First-principles data

Task: estimate the DFT (r2SCAN) result for an a-Ca0.9B0.1O1.05/GaN gate stack (remark: a learned potential made the glass).
Answer: gate insulator density ρ_ins 2.69 g cm⁻³ and insulator's high-frequency relative permittivity ε_∞ 3.04

Task: estimate the r2SCAN+rVV10 with HSE06 band edges result for P63mc ZnS(10-10) [4H polytype] on I41/amd CaCrO4(100).
Answer: valence band offset of ZnS with respect to CaCrO4 2.13 eV and conduction band offset of ZnS with respect to CaCrO4 2.01 eV

Q: What does r2SCAN+rVV10 with HSE06 band edges give for hexagonal WS2 (0001) covered by rhombohedral ZnPdF6 (01-12)?
A: The valence band offset of ZnPdF6 with respect to WS2 is -3.22 eV and the conduction band offset of ZnPdF6 with respect to WS2 is -0.819 eV.

As measured, SnCu3 (Pmmn) has a bulk modulus of 113.8 GPa (ultrasonic pulse-echo).
Q: What does DFT (r2SCAN) give for SnCu3 (P63/mmc)?
A: The compression modulus is 124 GPa.